First-principles data

[MACE-MPA-0 (machine-learned potential)] trigonal AlGaAs2 in #156, P3m1 atomic arrangement with 50% mixed pairs: volume = 23.6 Å³ per atom
[DFT-PBE] monoclinic Nb2AlScO8 in #8: volume = 13.0 Å³ per atom
[MACE-MPA-0 (machine-learned potential)] tetragonal NbTiO4 in #119: volume = 12.5 Å³ per atom
[MACE-MPA-0 (machine-learned potential)] ScGa3O6 in P-3m1: volume = 11.0 Å³ per atom
[DFT-PBEsol] chalcopyrite copper aluminum disulfide: volume = 18.1 Å³ per atom [measured: volume = 18.38 Å³/atom (diffraction)]
[DFT-PBEsol] tetragonal SnCaO2S in #123, 3 GPa: volume = 15.9 Å³ per atom
[DFT-PBEsol] tetragonal nickel in #139: volume = 10.5 Å³ per atom [measured: Ni (Fm-3m): volume = 10.94 Å³/atom (diffraction)]
[DFT-PBEsol] monoclinic Na6SiWO8 in #3, +1% biaxial strain parallel to (100): volume = 11.9 Å³ per atom
[DFT (LDA)] MgCdAlGa3Se8 in R3m: volume = 22.4 Å³ per atom
[PET-MAD-S 1.6+D3(BJ) (machine-learned potential)] monoclinic AlB2N2P in #8, [001] axis strained uniaxially by -0.5%: volume = 13.1 Å³ per atom
[rVV10] rhombohedral ScB2N3 in #155: volume = 11.1 Å³ per atom
[DFT-PBEsol] orthorhombic hafnium oxide in #29: volume = 10.9 Å³ per atom [measured: HfO2 (P21/c): volume = 11.53 Å³/atom (diffraction)]
[DFT-PBEsol] Ir2PtPdSi4 in Pm: volume = 14.5 Å³ per atom
[SevenNet-0 (machine-learned potential)] trigonal SnSi5C4Ge2 in #156: volume = 14.3 Å³ per atom
[MACE-MPA-0 (machine-learned potential)] TaV3O8 in Amm2, -1% uniaxial strain along [010]: volume = 13.1 Å³ per atom
[DFT-PBEsol] tetragonal Cu4LiPSb2 in #123: volume = 20.0 Å³ per atom
[PET-OMat-S (machine-learned potential)] LaNiSi in I41md, -1.5% biaxial strain in the (001) plane: volume = 20.2 Å³ per atom
[MACE-MPA-0 (machine-learned potential)] Cu2MgSi2O6 in R-3: volume = 13.0 Å³ per atom
[SevenNet-l3i5 (machine-learned potential)] tetragonal Ni3Co3Fe2 in #115: volume = 11.0 Å³ per atom
[DFT-PBE] CsRbSnI6 in F-43m: volume = 48.5 Å³ per atom
[DFT-PBE] rhombohedral bismuth ferrite, -1.5% biaxial strain parallel to (0001): volume = 12.5 Å³ per atom [measured: unstrained BiFeO3 (R3c): volume = 12.46 Å³/atom (298 K, diffraction)]
[PBE+U] cubic MnNi4GeO8 in #216: volume = 10.4 Å³ per atom
[PET-OMat-S (machine-learned potential)] fluorite-type cobalt disilicide, -3% biaxial strain parallel to (001): volume = 12.6 Å³ per atom [measured: unstrained CoSi2 (Fm-3m): volume = 12.87 Å³/atom (diffraction)]
[r2SCAN+rVV10] orthorhombic WBiLiO6 in #74: volume = 15.7 Å³ per atom